AlGa₃TeSeS₂ [Cm]; r2SCAN+D3(BJ); mass density: 4.298 g cm⁻³; average nearest-neighbour interatomic distance: 2.405 Å; length of lattice vector a: 16.25 Å; lattice parameter b: 3.754 Å; unit-cell edge length c: 6.472 Å; conventional unit-cell parameter β: 97.22 degrees
Y4Cd4Al3Ga [Imm2]; r²SCAN; mass density: 5.819 g cm⁻³; average nearest-neighbour interatomic distance: 2.864 Å; length of lattice vector a: 4.651 Å; lattice parameter b: 14.52 Å; unit-cell edge length c: 8.081 Å; average distance between Al and its 3 nearest neighbours: 2.688 Å
BaSnGe [P2/c]; r²SCAN; mass density: 5.687 g cm⁻³; average nearest-neighbour interatomic distance: 2.923 Å; length of lattice vector a: 5.512 Å; lattice parameter b: 8.984 Å; unit-cell edge length c: 7.751 Å; conventional unit-cell parameter β: 90.47 degrees
Sc₆Te₃S₂ [C2]; r²SCAN; mass density: 4.611 g cm⁻³; average nearest-neighbour interatomic distance: 2.639 Å; length of lattice vector a: 6.778 Å; lattice parameter b: 11.64 Å; unit-cell edge length c: 6.953 Å; conventional unit-cell parameter β: 109.8 degrees
Mg4Nb4Fe3RuNi4 [P-43m]; r²SCAN; mass density: 7.276 g cm⁻³; average nearest-neighbour interatomic distance: 2.604 Å; length of lattice vector a: 6.054 Å; average distance between Ru and its 8 nearest neighbours: 2.649 Å; average distance between Fe and its 8 nearest neighbours: 2.612 Å
CuAgC₈N₆ [Cm]; HSE06+D3; mass density: 2.374 g cm⁻³; average nearest-neighbour interatomic distance: 1.296 Å; length of lattice vector a: 11.82 Å; lattice parameter b: 7.841 Å; unit-cell edge length c: 5.981 Å; conventional unit-cell parameter β: 117.4 degrees
Nb₄Pd₃Pt₉ [Cm]; r²SCAN; mass density: 16.29 g cm⁻³; average nearest-neighbour interatomic distance: 2.764 Å; length of lattice vector a: 9.792 Å; lattice parameter b: 9.172 Å; unit-cell edge length c: 7.399 Å; conventional unit-cell parameter β: 131.4 degrees
Li₈SrCaBi₄ [P2/m]; GGA-PBEsol; mass density: 5.175 g cm⁻³; average nearest-neighbour interatomic distance: 2.883 Å; length of lattice vector a: 8.255 Å; lattice parameter b: 4.768 Å; unit-cell edge length c: 8.753 Å; conventional unit-cell parameter β: 108.3 degrees
Mg8SiGe3 [Pm-3m]; r²SCAN; mass density: 2.859 g cm⁻³; average nearest-neighbour interatomic distance: 2.746 Å; length of lattice vector a: 6.348 Å; average distance between Ge and its 8 nearest neighbours: 2.750 Å; average distance between Si and its 8 nearest neighbours: 2.745 Å
Mo8IrRuPt4Ni2 [Imm2]; r²SCAN; mass density: 13.91 g cm⁻³; average nearest-neighbour interatomic distance: 2.713 Å; length of lattice vector a: 5.477 Å; lattice parameter b: 8.917 Å; unit-cell edge length c: 9.577 Å; average distance between Ru and its 12 nearest neighbours: 2.739 Å
Sc₂Ni₂GaSi [C2/m]; r²SCAN; mass density: 5.827 g cm⁻³; average nearest-neighbour interatomic distance: 2.582 Å; average distance between Ga and its 6 nearest neighbours: 2.501 Å; average distance between Si and its 6 nearest neighbours: 2.479 Å
SrCuInSe₃ [Cmcm]; r²SCAN; mass density: 5.885 g cm⁻³; average nearest-neighbour interatomic distance: 2.620 Å; length of lattice vector a: 4.059 Å; lattice parameter b: 13.17 Å; unit-cell edge length c: 10.62 Å; mean nearest-neighbour distance of Se: 2.463 Å
Ca2La2Ir8As7P [I4mm]; r²SCAN; mass density: 10.64 g cm⁻³; average nearest-neighbour interatomic distance: 2.577 Å; length of lattice vector a: 5.701 Å; unit-cell edge length c: 23.54 Å; average distance between P and its 4 nearest neighbours: 2.324 Å; average distance between As and its 4 nearest neighbours: 2.470 Å
Zn2PAs3 [Cmc21]; r²SCAN; mass density: 4.964 g cm⁻³; average nearest-neighbour interatomic distance: 2.344 Å; length of lattice vector a: 11.77 Å; lattice parameter b: 6.792 Å; unit-cell edge length c: 6.468 Å; average distance between As and its 4 nearest neighbours: 2.412 Å
Mg₃NiPd₂Ga₃ [P6̄2m]; r²SCAN; mass density: 6.525 g cm⁻³; average nearest-neighbour interatomic distance: 2.600 Å; length of lattice vector a: 7.159 Å; average distance between Pd and its 11 nearest neighbours: 2.791 Å; average distance between Ni and its 11 nearest neighbours: 2.684 Å
LaGa [Cmcm]; r²SCAN; mass density: 6.822 g cm⁻³; average nearest-neighbour interatomic distance: 2.956 Å; length of lattice vector a: 9.248 Å; lattice parameter b: 7.653 Å; unit-cell edge length c: 5.741 Å; average distance between Ga and its 2 nearest neighbours: 2.750 Å
Ca₆SnSiO₂ [Fm3̄m]; HSE; mass density: 3.203 g cm⁻³; average nearest-neighbour interatomic distance: 2.584 Å; length of lattice vector a: 9.545 Å; average distance between Si and its 12 nearest neighbours: 3.375 Å; average distance between Sn and its 12 nearest neighbours: 3.375 Å
SrPd₂As₂P₂ [Immm]; r²SCAN; mass density: 5.718 g cm⁻³; average nearest-neighbour interatomic distance: 2.469 Å; length of lattice vector a: 5.732 Å; lattice parameter b: 7.101 Å; unit-cell edge length c: 7.309 Å; average distance between P and its 4 nearest neighbours: 2.339 Å
HfTiPt9In [I4/mmm]; r²SCAN; mass density: 18.37 g cm⁻³; average nearest-neighbour interatomic distance: 2.761 Å; length of lattice vector a: 5.633 Å; unit-cell edge length c: 23.89 Å; average distance between Ti and its 12 nearest neighbours: 2.790 Å; average distance between Hf and its 12 nearest neighbours: 2.800 Å
Ni₇PtAl₄ [Pm]; r²SCAN; mass density: 8.443 g cm⁻³; average nearest-neighbour interatomic distance: 2.410 Å; length of lattice vector a: 5.030 Å; lattice parameter b: 3.768 Å; unit-cell edge length c: 7.408 Å; conventional unit-cell parameter β: 90.65 degrees
Y3LuN2Bi2 [Imma]; r²SCAN; mass density: 7.979 g cm⁻³; average nearest-neighbour interatomic distance: 2.484 Å; length of lattice vector a: 6.407 Å; lattice parameter b: 6.407 Å; unit-cell edge length c: 18.00 Å; mean nearest-neighbour distance of Y: 2.315 Å
stannite-type Cu₂HgSnS₄; r²SCAN; mass density: 5.589 g cm⁻³; average nearest-neighbour interatomic distance: 2.358 Å; length of lattice vector a: 5.589 Å; unit-cell edge length c: 10.93 Å; average distance between S and its 4 nearest neighbours: 2.408 Å [observed: density 5.56 g/cm³ (tetragonal), a = 5.57 Å]
monoclinic Cu2GeS3 [Cc]; r²SCAN; mass density: 4.481 g cm⁻³; average nearest-neighbour interatomic distance: 2.247 Å; length of lattice vector a: 6.423 Å; lattice parameter b: 11.21 Å; unit-cell edge length c: 6.444 Å; conventional unit-cell parameter β: 109.0 degrees [observed: density 4.36 g/cm³, a = 5.3 Å (on the paper's own axes)]
Hg₄Si₃GeS₄ [Cm]; GGA-PBEsol; mass density: 7.178 g cm⁻³; average nearest-neighbour interatomic distance: 2.530 Å; length of lattice vector a: 10.32 Å; lattice parameter b: 6.662 Å; conventional unit-cell parameter β: 92.37 degrees; average distance between Ge and its 3 nearest neighbours: 2.494 Å
W₄Pt₄AgAu₃ [I4mm]; r²SCAN; mass density: 18.93 g cm⁻³; average nearest-neighbour interatomic distance: 2.738 Å; length of lattice vector a: 3.953 Å; unit-cell edge length c: 24.86 Å; average distance between Ag and its 12 nearest neighbours: 2.895 Å; average distance between Au and its 12 nearest neighbours: 2.898 Å
CrC [Cmcm]; r²SCAN; mass density: 6.561 g cm⁻³; average nearest-neighbour interatomic distance: 1.991 Å; average distance between C and its 9 nearest neighbours: 2.141 Å
Zr₄O₄Te₃S [I4mm]; HSE06+D3; mass density: 6.113 g cm⁻³; average nearest-neighbour interatomic distance: 2.430 Å; length of lattice vector a: 5.053 Å; unit-cell edge length c: 17.96 Å; average distance between Te and its 12 nearest neighbours: 3.339 Å; average distance between S and its 12 nearest neighbours: 3.147 Å
Sr₃CaPd₄Ag₄ [Pmm2]; r²SCAN; mass density: 7.516 g cm⁻³; average nearest-neighbour interatomic distance: 2.949 Å; length of lattice vector a: 5.550 Å; lattice parameter b: 5.795 Å; unit-cell edge length c: 7.969 Å; average distance between Ca and its 16 nearest neighbours: 3.338 Å
AlIn3PAsSb2 [Amm2]; r²SCAN; mass density: 5.078 g cm⁻³; average nearest-neighbour interatomic distance: 2.610 Å; length of lattice vector a: 4.346 Å; lattice parameter b: 8.769 Å; unit-cell edge length c: 12.37 Å; average distance between Al and its 4 nearest neighbours: 2.593 Å
LaYAu8Ag4 [P4/mmm]; r²SCAN; mass density: 13.39 g cm⁻³; average nearest-neighbour interatomic distance: 2.823 Å; length of lattice vector a: 7.177 Å; unit-cell edge length c: 5.380 Å; average distance between La and its 12 nearest neighbours: 3.285 Å; average distance between Y and its 12 nearest neighbours: 3.234 Å
Tl2SnF2Br3Cl [Cm]; r2SCAN+rVV10; mass density: 5.871 g cm⁻³; average nearest-neighbour interatomic distance: 2.454 Å; length of lattice vector a: 9.067 Å; lattice parameter b: 10.08 Å; unit-cell edge length c: 6.814 Å; conventional unit-cell parameter β: 130.2 degrees
BaSr₃Ag₄As₂Sb₂ [Cm]; r²SCAN; mass density: 6.140 g cm⁻³; average nearest-neighbour interatomic distance: 2.932 Å; length of lattice vector a: 19.20 Å; lattice parameter b: 4.689 Å; unit-cell edge length c: 8.122 Å; conventional unit-cell parameter β: 115.0 degrees